First-principles data

compound  symmetry  system  functional  remark  result  lab value
Nb$_2$TcOs  Fm$\bar{3}$m  -  r²SCAN  -  calculated band gap 0.00 eV  -
Zr$_2$ReIn  Fm$\bar{3}$m  -  r²SCAN  the crystal is unstable  negative of the reaction energy for H$_2$ uptake 7.97 eV per molecule  -
Hf$_2$Mn$_3$Ir  R$\bar{3}$m  -  r²SCAN  -  rigidity modulus 89 GPa; E-modulus 220 GPa  -
HgPdTeO$_6$  P$\bar{3}$1c  -  r2SCAN+rVV10  -  rigidity modulus 38 GPa; E-modulus 103 GPa  -
MgSiAsP  I212121  -  r²SCAN  -  density 2.98 g/cm³; energy relative to the most stable decomposition products 4 meV/atom; cohesive energy 3.63 eV/atom  -
Sr$_2$TeF$_2$  I4/mmm  -  r²SCAN  -  E$_f$ -3.35 eV/atom  -
Ti3NbC4  Pm-3m  -  r²SCAN  -  rigidity modulus 209 GPa; E-modulus 501 GPa  Ti0.75Nb0.25C (alloy, Fm-3m): Young's modulus 497 GPa (nanoindentation)
Mn6Fe7  R-3m  -  PBEsol+DMFT at 600 K with a fixed double counting, paramagnetic  -  paramagnetic DMFT band gap 0.0 eV; largest instantaneous local magnetic moment along one axis from DMFT 3.74 Bohr magnetons; local magnetic moment at long times in dynamical mean-field theory 3.58 Bohr magnetons  -
Ca$_5$SeS$_4$  I4/mmm  -  r²SCAN  -  total magnetic moment per atom 0.00 μB/atom  -
Mn$_2$Be$_3$B$_2$  Cmmm  -  PBEsol+DMFT at 600 K with a fixed double counting, paramagnetic  -  paramagnetic DMFT band gap 0.0 eV; m*/m$_{DFT}$ from DMFT 1.47; linear specific-heat coefficient γ (DMFT, per f.u.) 12.6 mJ/(mol K²); largest instantaneous local magnetic moment along one axis from DMFT 1.88 Bohr magnetons; local magnetic moment at long times in dynamical mean-field theory 0.40 Bohr magnetons  -
Nb$_3$AlC$_2$  P6$_3$/mmc  j: 0.0, double counting: fixed, bands: r2scan, kelvin: 600  r2SCAN+DMFT at 600 K with J = 0 eV and a fixed double counting  -  relative DMFT spectral weight of the magnetic ions at the poorer gap edge (taken as 0 for no gap or a gap set by a wide band) 0.00 %  -
CHCl$_3$  Pnma  -  r2SCAN+rVV10  -  E$_f$ -0.35 eV/atom  -
N-wollastonite (YSiO$_2$N)  C2/c  -  diffusion Monte Carlo on cohesion (with LDA's fixed nodes)  -  diffusion Monte Carlo cohesive energy 6.754 eV/atom  -
BiScO3  R3c  (01-12) surface  r²SCAN  -  surface formation energy 0.75 J m⁻²  -
NaAcS2  I41/amd  -  r2SCAN+rVV10  -  total magnetic moment per atom 0.00 μB/atom  -
Na$_2$ZrTeO$_6$  R$\bar{3}$  -  HSE06  -  calculated band gap 4.73 eV  -
Fe5Ge2  R-3m  -  r2SCAN+rVV10  -  rigidity modulus 63 GPa; E-modulus 166 GPa  -
W$_2$Mn$_3$Si  P6$_3$/mmc  -  r²SCAN  -  energy of the FM state above the lowest magnetic order (collinear or noncollinear) 23 meV per magnetic atom  -
NaLa2TaO6  P21/c  -  r²SCAN  -  atomic volume 13.9 Å³ per atom  -
Mg$_{14}$ZnGa  P$\bar{6}$m2  (10$\bar{1}$0) facet  r²SCAN  -  surface formation energy 0.68 J m⁻²  -
Mn$_6$SbO$_{12}$  P$\bar{1}$  -  HSE06  -  calculated band gap 0.80 eV  -
V$_2$PtC  P6$_3$/mmc  -  r²SCAN  -  density 10.96 g/cm³; energy relative to the most stable decomposition products 21 meV/atom; cohesive energy 6.30 eV/atom; density of states at the Fermi level 0.56 per eV per atom  -
V$_3$Ru$_4$Si  R$\bar{3}$m  (11$\bar{2}$3) facet  r²SCAN  -  surface formation energy 2.74 J m⁻²  -
Na$_3$AlTe$_3$  P2$_1$/c  -  HSE06  -  calculated minimum vertical gap between the valence and conduction bands 2.99 eV  -